Simulation summary

Compound  Symmetry  System  expt.  Method  Remark  Result
Rb2AuSn  P-4m2  -  -  PBE0  -  E_g^PBE0 1.72 eV
VAs2  Immm  -  -  r2SCAN+rVV10  -  modulus of rigidity 89 GPa; Young's modulus E 217 GPa
BOF  Pmn21  -  -  HSE  -  calculated E_g 11.17 eV
rhombohedral perovskite lanthanum cobaltite  -  -  LaCoO3 (Pm-3m): volume = 11.15 Å³/atom (diffraction)  r²SCAN  -  volume per atom 11.0 Å³ per atom
U₅Sb₄  P6₃/mcm  -  -  r2SCAN+rVV10  the magnetic order is undecided  largest site-resolved magnetic moment 3.18 μB; μ_0M 0.86 T; unsigned degree of spin polarisation at E_F 53 %; energy advantage of parallel spin alignment over the best alternative arrangement 3 meV per magnetic atom
double perovskite NaBa₂IO₆  -  -  -  r2SCAN+rVV10  -  volume per atom 14.3 Å³ per atom
La₄Mn₃O₁₂  I4/m  -  -  GGA-PBE  -  largest site-resolved magnetic moment 2.24 μB
Ag₃AuTe₂  P2₁  -  Ag3AuTe2 (I4132): volume = 23.30 Å³/atom (diffraction)  GGA-PBE  -  volume per atom 24.4 Å³ per atom
niobium oxynitride (NbON)  Pmmn  -  NbON (P21/c): band gap = 2.1 eV (film)  r2SCAN+rVV10  -  calculated min. direct gap 1.35 eV
HoTi₂B₆  P6/mmm  -  -  GGA-PBE  4f moments left out  net magnetic moment μ 0.00 μB/atom
NaBSe₂  C2/m  -  -  r²SCAN  -  net magnetic moment μ 0.00 μB/atom
Sr2ThTe4  I-42d  -  -  r2SCAN+rVV10  -  ρ 6.61 g cm⁻³; decomposition energy ΔE_d (compound minus competing phases) 27 meV per atom; cohesive energy (E_coh) 4.64 eV atom⁻¹
LiNbO3-type FeScO₃  -  -  -  r2SCAN+U  -  modulus of rigidity 85.5 GPa; Young's modulus E 224 GPa
cadmium chloride (CdCl₂)  R-3m  -  band gap = 6.4 eV (single crystal, near-normal-incidence reflectance)  HSE06+D3  -  calculated E_g 4.92 eV
LiNbNi₂As₂  I-42d  spin polarisation off  -  r²SCAN  -  ΔH_f -0.61 eV atom⁻¹
Ti₃PdAl₂  R-3m  -  -  r²SCAN  the magnetic order is undecided  largest site-resolved magnetic moment 0.72 μB; μ_0M 0.00 T; unsigned degree of spin polarisation at E_F 0.0 %; energy advantage of parallel spin alignment over the best alternative arrangement -6 meV per magnetic atom